Calculations on a thin (100)-oriented layer of cadmium mercury sulfide (CdHgS2) (approximately 10 Å thick, {110} in cubic notation, with selenium replacing the outermost sulfur) with sX-LDA yield a theoretical smallest direct gap of 1.463 eV.
Calculations on the (11-20) surface of CaAlSiH (P3m1) (8.2 Å film) with PBEsol yield a theoretical smallest direct gap of 0.822 eV.
With r2SCAN, we obtain for a (100)-oriented surface of silver gold vanadium sulfide (Ag2AuVS4) (I-42m, tetragonal) (5.5 Å thick layer) a theoretical smallest direct gap of 1.285 eV.
Calculations on MgGeO3 (P2_1/m, monoclinic) with rev-vdW-DF2 yield a theoretical smallest direct gap of 3.168 eV. When MgGeO3 (Pbca) is measured, the optical gap is 5.68 eV (polycrystal, 295 K, diffuse reflectance).
Calculations on a (100)-oriented surface of scandium indium nitride (ScInN2) (Pmma, orthorhombic) (11.3 Å thick layer) with HISS yield a theoretical smallest direct gap of 1.104 eV.
Calculations on the (100) surface of RbCuO2 (Cmcm) (9.7 Å film) with HSE06 yield a theoretical smallest direct gap of 3.004 eV.
With HSE06, we obtain for copper mercury indium selenide (CuHg2InSe4) (Cm, monoclinic) a theoretical smallest direct gap of 0.273 eV.
With r2SCAN, we obtain for a (100)-oriented surface of lanthanum cobalt nitride (LaCoN3) (P-1, triclinic) (12.1 Å thick layer) a theoretical smallest direct gap of 0.635 eV.
With PBEsol, we obtain for a (101)-oriented surface of rubidium mercury tin iodide (Rb2Hg2SnI4) (I4/mmm, tetragonal) (18.8 Å thick layer) (remark: doubtful: the gap is so narrow that the bands may be crossed or inverted) a theoretical smallest direct gap of 0.615 eV.
With HSEsol, we obtain for a (010) film of Ag2PdF4 (about 9 Å thick (on the ordered crystal's own axes), with H for the outermost F) a theoretical smallest direct gap of 2.840 eV.
Calculations on a sheet of W3MoS4Te4 (Cm) (1 layer) with HSE06 yield a theoretical smallest direct gap of 1.783 eV.
Calculations on a (001)-oriented surface of scandium silver selenide (ScAgSe2) (P2_12_12_1, orthorhombic) (6.5 Å thick layer) with PBEsol yield a theoretical smallest direct gap of 1.861 eV.
Calculations on AgNO3 (P21212) with HSE06 yield a theoretical smallest direct gap of 4.235 eV.
Calculations on LiMgCl2Br(100) (P2_1/m, monoclinic) (12.5 Å thick layer) with HSE06 yield a theoretical smallest direct gap of 5.919 eV.
With HSE06, we obtain for a (100)-oriented surface of indium phosphide (InP) (P4_2/mnm, tetragonal) (17.9 Å thick layer) a theoretical smallest direct gap of 1.736 eV. Experiment gives bulk InP (zincblende, F-43m) a band gap of 1.34 eV (300 K, direct).
Calculations on the (110) surface of stishovite (SiO2) (P42/mnm) (8.9 Å film) with r²SCAN+D3(BJ) yield a theoretical smallest direct gap of 4.472 eV. When bulk SiO2 (P42/mnm) is measured, the optical gap is 8.75 eV (single crystal, 290 K, optical absorption threshold).
With HSE06, we obtain for Sr4O3F2 (C2/m, monoclinic) a theoretical smallest direct gap of 4.782 eV.
With HSE06+D3, we obtain for a two-dimensional crystal of mercury iodide (HgI2) (I4_1/amd, tetragonal) (1 ML) a theoretical smallest direct gap of 2.944 eV. Measurements on bulk HgI2 (tetragonal (red), P42/nmc) find a band gap of 2.1 eV (single crystal).
With PBEsol, we obtain for the (100) surface of HfO2 (Pmn21) (6.8 Å film) (remark: doubtful: two programs disagree under PBEsol) a theoretical smallest direct gap of 3.589 eV. Experiment gives bulk HfO2 (monoclinic, P21/c) a smallest direct gap of 5.61 eV (powder, 300 K, diffuse reflectance).
With HSE12, we obtain for a two-dimensional crystal of NbSe2I2 (C2/m, monoclinic) (1 ML) a theoretical smallest direct gap of 2.408 eV.
Calculations on the (100) surface of HgZnSeTe (Pmn21) (6.4 Å film) with TM yield a theoretical smallest direct gap of 1.373 eV.
Calculations on a two-dimensional crystal of InGaS2Se (Cmc2_1, orthorhombic) (1 ML) with HSEsol yield a theoretical smallest direct gap of 2.997 eV.
Calculations on the (100) surface of SrB2C2 (P4/mbm) (5.4 Å film) with HSE06 yield a theoretical smallest direct gap of 2.347 eV.
Calculations on a (110)-oriented surface of cadmium zinc telluride (CdZnTe2) (Pmc2_1, orthorhombic) (7.7 Å thick layer) with HSE12s yield a theoretical smallest direct gap of 2.394 eV.